Calculated properties

compound	symmetry	functional	remark	V/N [Å^3/atom]	observed
TiZrThO<sub>6</sub>	Cm, #8	DFT-r2SCAN	-	13.8	-
CrW<sub>3</sub>B<sub>4</sub>	Imm2, #44	DFT-r2SCAN	-	9.9	-
K3Ba6BiSb2O3	C2/m	DFT-PBEsol	-	29.9	-
Al<sub>3</sub>NiCuIrY<sub>3</sub>	P-6, #174	DFT-r2SCAN	-	19.0	-
Ag<sub>3</sub>CuSc<sub>4</sub>O<sub>8</sub>	Imm2, #44	DFT-r2SCAN	-	13.6	-
Ta<sub>3</sub>Zr<sub>3</sub>SiGe<sub>2</sub>	P-6, #174	r2SCAN+SOC	-	18.3	-
In2Al3GaP6	Cm	PET-OMAD-S (machine-learned potential)	-	22.1	-
SnTi<sub>4</sub>N<sub>2</sub>O	Amm2, #38	DFT-PBEsol	-	11.8	-
Co<sub>3</sub>SrBaO<sub>5</sub>	Imm2, #44	rigid-ion Morse (force field)	doubtful: it relaxed to a cell whose proportions differ from the given one's by over 8%	13.8	-
HfZrMn2Rh2Ge2	P-4m2	DFT-HSE06	-	14.5	-
Al<sub>5</sub>NiCo<sub>4</sub>	P4/mmm, #123	MEAM (force field)	-	11.8	-
SiCO<sub>4</sub>	P1, #1	DFT-PBEsol	-	11.9	-
HgSnS<sub>2</sub>	R-3m, #166	PET-OMAD-S (machine-learned potential)	-	24.7	-
Zn2GeO4	R-3	DFT-r2SCAN	-	13.3	volume = 13.41 Å³/atom (diffraction)
Zn<sub>2</sub>MgSrF<sub>8</sub>	Cmmm, #65	r2SCAN+D3(BJ)	-	12.9	-
PdAu4SnAs2	Immm	DFT-r2SCAN	-	19.3	-